Sr3PSb in Pmmn, no. 59 by DD-r2SCANH -> computed band gap 1.6 eV
Ti5Co4Pt in P4/mmm by PET-OMat-S (machine-learned potential) -> volume 14 Å³ per atom
ZrNiAs in Cmcm by r2SCAN+D3(BJ) -> formation energy -0.6 eV per atom
TaCu5 in P-62m, no. 189 by EAM (force field) -> volume 12 Å³ per atom
Eu2O2Se in P-3m1, +4.5% uniaxial strain along [11-20], other dimensions held by DFT (PBEsol) -> magnetic moment 2.4 μB per atom
Sc2IrNi2Pt in P-1, no. 2 by HSE12s -> density of states within about 0.4 eV of the Fermi level 0.599 states/eV per atom
Cs4Ag2AsSb in Amm2, no. 38 by PET-OMat-S (machine-learned potential) -> volume 41 Å³ per atom
ScTi2BiO6 in I4mm, no. 107 by HSE06 hybrid DFT -> magnetic moment 0.2 μB per atom
SrZrN2 in I-42d, no. 122, at p = 4.5 GPa by r2SCAN-L -> volume 17 Å³ per atom
Mo2Co5NiAl4 in I4/mmm, no. 139 by PET-OMat-S (machine-learned potential) -> volume 12 Å³ per atom
Ba2PtNiZn6 in Fm-3m, no. 225 by r2SCAN meta-GGA -> formation energy -0.4 eV per atom
CsO2Cl in Cmcm, no. 63 by optB88-vdW -> computed smallest direct gap 2.908 eV
SnSe2 in R-3m, no. 166 by HSE06+D3(BJ) (remark: doubtful: it includes the strain energy of another functional's geometry) -> formation energy -0.4 eV per atom; vs expt.: SnSe2 (P-3m1): formation enthalpy = -120 kJ/mol (298 K, thermochemical tables)
TlSe-type InGaSe2, +1.2% (001) biaxial strain by HSEsol+SOC -> volume 25 Å³ per atom
Hf2NbVO8F2 in Cm, no. 8, at p = 4 GPa by MACE-MPA-0 (machine-learned potential) -> volume 14 Å³ per atom
LaScAl2O6 in P-3m1, +1% uniaxial strain along [11-20] by r2SCAN meta-GGA -> volume 12 Å³ per atom
Ba4Rh2Au2CN in I4/mmm by MACE-MPA-0 (machine-learned potential) -> formation energy -0.4 eV per atom
MnAl2HfO6 in R3 by r2SCAN meta-GGA (remark: not the ground state) -> volume 10 Å³ per atom
Li10Zn4O9 in P42/nmc, no. 137, +1.5% (001) biaxial strain by HSE06 hybrid DFT -> computed band gap 4.1 eV
Ba4CaTe5 in R-3m, no. 166, +3% (0001) biaxial strain by HSE06 hybrid DFT -> volume 43 Å³ per atom
HfS in P63/mmc, no. 194 by r2SCAN meta-GGA -> volume 17 Å³ per atom
HfZrTi2Mn2Ru2 in P-4m2 by DFT (PBEsol) -> elastic Debye temperature 397.3 K
LaMoN3 in P21/m, no. 11, +2% biaxial strain parallel to (001), zero out-of-plane strain by r2SCAN meta-GGA -> electron effective mass 1.10 electron masses
Sc2Ni4AlSi3 in P-4m2, no. 115, shear strain of +1.12% between the [110] and [001] directions by MS-PBEl -> density of states within about 0.2 eV of the Fermi level 0.557 states/eV per atom
Cr4InTe8 in F-43m, no. 216, parallel spins by WC -> magnetic moment 0.8 μB per atom
C22H14 in P-1, no. 2, at p = 2 GPa by HISS -> computed band gap 1.0 eV; vs expt.: C22H14 (P-1) at ambient pressure: optical gap = 1.84 eV (single crystal, 20 K, transmission EELS)
SiSSe in P21/c, no. 14 by rev-vdW-DF2 -> computed smallest direct gap 2.599 eV
Ti3Cu4 in I4/mmm, +1.5% uniaxial strain along [110] by r2SCAN meta-GGA -> magnetic moment 0.1 μB per atom
Ti4SnSiN2 in P-6m2, no. 187 by HSE06 hybrid DFT -> computed band gap 0.0 eV
CdZn7O8 in P3m1 by DFT (PBEsol) -> volume 12 Å³ per atom
Fe7Re6 in R-3m, no. 166 by HSE12 -> computed band gap 0.0 eV
Sn2Cd3Se2Te3 in C2/m, no. 12 by DFT (PBEsol) -> formation energy -0.3 eV per atom